{"formula": "Gd7Sc8RhO16", "sg": "C2/m, no. 12", "xc": "r²SCAN", "crystal density [g/cc]": 5.53, "formation energy ΔEcp relative to the most competing phases [meV atom⁻¹]": 405, "cohesive energy Ec [eV/atom]": 6.32, "Fermi-level density of states [per eV per atom]": 0.18}
{"formula": "brunogeierite (Fe2GeO4)", "case": "start: HSE06", "xc": "spin-polarised G0W0 from HSE06", "E(lowest unoccupied d) − E_CBM (G₀W₀/HSE06) [eV]": 1.33}
{"formula": "CdSn2As2", "sg": "R-3m, no. 166", "case": "(0001)-oriented surface", "xc": "RPBE", "vacuum work function [eV]": 4.19}
{"formula": "Cu16Hg7OsSi8Te24S8", "sg": "Cm, no. 8", "case": "(111)-oriented surface", "xc": "r²SCAN+rVV10", "surface energy γ [J/m^2]": 0.46}
{"formula": "Zr2GeTe", "sg": "P6_3/mmc, no. 194", "case": "ISPIN = 1", "xc": "r²SCAN+rVV10", "crystal density [g/cc]": 7.08, "cohesive energy Ec [eV/atom]": 5.56, "Fermi-level density of states [per eV per atom]": 0.201}
{"formula": "Cd3Pd(H2PO3)8·4H2O", "sg": "P1", "xc": "r²SCAN+rVV10", "rigidity modulus [GPa]": 18, "modulus of elasticity in tension [GPa]": 46}
{"formula": "LuZnGe2", "sg": "P4/mmm, no. 123", "xc": "r²SCAN", "total magnetic moment per atom [Bohr magnetons per atom]": 0.00}
{"formula": "Hf2Se3", "sg": "Cc, no. 9", "case": "(001)-oriented surface", "xc": "r²SCAN+rVV10", "surface energy γ [J/m^2]": 0.89}
{"formula": "ZrV3C", "sg": "Pnma, no. 62", "xc": "r²SCAN", "cell volume per atom [Å^3/atom]": 13.0}
{"formula": "CuMg2V2O8", "sg": "P2_1/c, no. 14", "case": "v_O^× defect, O-rich", "xc": "r²SCAN+U", "formation energy [eV]": 3.47}
{"formula": "La2CrO6", "sg": "C2/c", "xc": "HSE06", "cell volume per atom [Å^3/atom]": 14.2, "expt.": "volume 14.26 Å³/atom (diffraction)"}
{"formula": "GeSbSe3", "sg": "P-31m, no. 162", "xc": "HSE06+D3", "total magnetic moment per atom [Bohr magnetons per atom]": 0.00}
{"formula": "Fe3Co4Si", "sg": "I4/mmm, no. 139", "case": "(114)-oriented surface, slab: large", "xc": "RPBE", "ΔE_ads(H2O) at the RPBE level [eV]": -0.21, "ΔE_ads(NH3) at the RPBE level [eV]": -0.53, "difference in adsorption energies ΔΔE_ads(H2O − NH3) at the RPBE level [eV]": 0.323}
{"formula": "ScMg3Zn4", "sg": "P4/mmm, no. 123", "xc": "r²SCAN", "rigidity modulus [GPa]": 38, "modulus of elasticity in tension [GPa]": 95}
{"formula": "CaAuAl", "sg": "Pnma, no. 62", "xc": "r²SCAN", "E_f [eV/atom]": -0.75}
{"formula": "Ni3Sb", "sg": "Pm-3m", "xc": "r²SCAN", "bulk modulus [GPa]": 184}
{"formula": "HgBeTe2", "sg": "I-42d", "case": "(001) surface", "xc": "r²SCAN+rVV10", "surface energy γ [J/m^2]": 0.49}
{"formula": "ZrAuZn4", "sg": "P6/mmm, no. 191", "xc": "r²SCAN", "bulk modulus [GPa]": 117}
{"formula": "VTeS", "sg": "R3m", "xc": "r²SCAN+rVV10", "E_f [eV/atom]": -0.72}
{"formula": "ScSn3", "sg": "Cmcm, no. 63", "xc": "r²SCAN", "minimum swap energy ΔE_swap over pairs of unlike atoms [eV]": 2.12}
{"formula": "Na4PbO4", "sg": "P-1, no. 2", "case": "(011)-oriented surface", "xc": "r²SCAN+rVV10", "surface energy γ [J/m^2]": 0.64}
{"formula": "Bi2VO5", "sg": "Ama2, no. 40", "xc": "r²SCAN+rVV10", "total magnetic moment per atom [Bohr magnetons per atom]": 0.04}
{"formula": "Bi7Ta3O18", "sg": "C2/m, no. 12", "xc": "r²SCAN", "crystal density [g/cc]": 9.33, "formation energy ΔEcp relative to the most competing phases [meV atom⁻¹]": 4, "cohesive energy Ec [eV/atom]": 5.27, "expt.": "Bi7Ta3O18 (phase not stated): density 9.395 g/cm³ (from XRD lattice parameters)"}
{"formula": "Sc3IrO6", "sg": "R-3, no. 148", "case": "V_O defect", "xc": "the study of a defect (r²SCAN, against HSE06's band edges)", "E_f(V_O) at EF = E_VBM + Eg/2 in the O-poor limit [eV]": 2.87}